Q: What does DD-r²SCANH give for I substituting for S (site 2 of 3) in Sr2SiS4 in P21/m (1 in 16) (remark: doubtful)?
A: The calculated widest gap in the density of states around EF is 2.445 eV.
When undoped Sr2SiS4 (monoclinic P21/m) is measured, the band gap is 4.35 eV (powder, diffuse reflectance).

Task: estimate the DSH result for the neutral nickel self-interstitial (Ni_i) in NiSe2V2O10 in No. 2 (30-atom simulation cell).
Answer: calculated widest gap in the density of states around EF 3.242 eV, calculated energy gap between occupied and unoccupied states 3.242 eV, total magnetic moment per cell 8 μB and largest atomic spin magnetic moment 1.844 μB